DFT results

When a (11-20)-oriented Sn2AgPd surface [P-3m1] (10.4 Å film) is calculated with HSE03, the calculated band gap is 0.00 eV.
When a (11-20)-oriented GaHgSbTe surface [R3m] (6.6 Å film) is calculated with DFT-r2SCAN, the calculated band gap is 0.52 eV.
When BaSrZn4AlSn3 [I212121] is calculated with DFT-r2SCAN, the calculated band gap is 0.00 eV.
When a (010)-oriented In2PSb surface [Cm] (10.9 Å film) is calculated with HISS+SOC, the calculated band gap is 1.48 eV.
We ran DFT-HSE06 on RuSrBa2O5 [Immm] and found that its calculated band gap is 0.00 eV.
When a sheet of UO2F2 [R-3m] (2 layers) is calculated with rVV10, the calculated band gap is 2.27 eV.
When a (110)-oriented InRh3Mg2 surface [P4/mmm] (6.6 Å film) is calculated with DFT-HSE06, the calculated band gap is 0.00 eV.
We ran DFT-HSE06 on a (010)-oriented SnCaBa surface [Pnma] (10.5 Å film) and found that its calculated band gap is 0.71 eV.
When a (001)-oriented WTa2 surface [I4/mmm] (19.5 Å film) is calculated with mBEEF, the calculated band gap is 0.00 eV.
We ran DFT-PBEsol on a (010)-oriented Fe3Si4 surface [C2/m] (9.0 Å film) (remark: doubtful) and found that its calculated band gap is 0.00 eV.
When a (001)-oriented CuMn4S8 surface [F-43m] (13.8 Å film) is calculated with DFT-HSE06 (remark: not the ground state), the calculated band gap is 0.00 eV.
When the (010) surface of K2BeO2 [P21/c] (8.6 Å film) is calculated with HSEsol, the calculated band gap is 3.17 eV.
We ran DFT-HSE06 on a (110)-oriented SnRu surface [Pm-3m] (13.6 Å film) and found that its calculated band gap is 0.00 eV.
When GaCuMn [P-6m2] is calculated with PBEsol+DMFT, the calculated band gap is 0.00 eV.
When a (110) film of Nb3Au2 (about 10 Å thick, with Ti for the outermost Nb) is calculated with DFT-HSE06, the calculated band gap is 0.00 eV.
When a (110) film of HfAl (about 12 Å thick, with Ta for the outermost Hf) is calculated with r²SCAN+rVV10, the calculated band gap is 0.00 eV.
We ran DFT-HSE06 on the (100) surface of NbCuAl [I4mm] (7.2 Å film) and found that its calculated band gap is 0.00 eV.
We ran N12-SX on a (100)-oriented LuHOSe surface [P21/m] (15.2 Å film) and found that its calculated band gap is 3.15 eV.
We ran PBEsol+DMFT on hexagonal Cr2N and found that its calculated band gap is 0.00 eV. In the lab, it shows a band gap of 0 eV (metallic, no gap).
We ran DFT-PBEsol on In2AuCa [Cmcm] and found that its calculated band gap is 0.00 eV. In experiments on In2AuCa (Cmcm), the band gap is 0 eV (metallic, no gap).
We ran BLYP on a (110)-oriented IrSc2Mg surface [Fm-3m] (7.0 Å film) and found that its calculated band gap is 0.00 eV.
When a (11-20)-oriented AlAu2Ca surface [R-3m] (4.5 Å film) is calculated with DFT-PBEsol, the calculated band gap is 0.00 eV.
When VTaB4 [P6/mmm] is calculated with optB88-vdW, the calculated band gap is 0.00 eV.
We ran DFT-r2SCAN on B20 CrGe [P213] and found that its calculated band gap is 0.00 eV.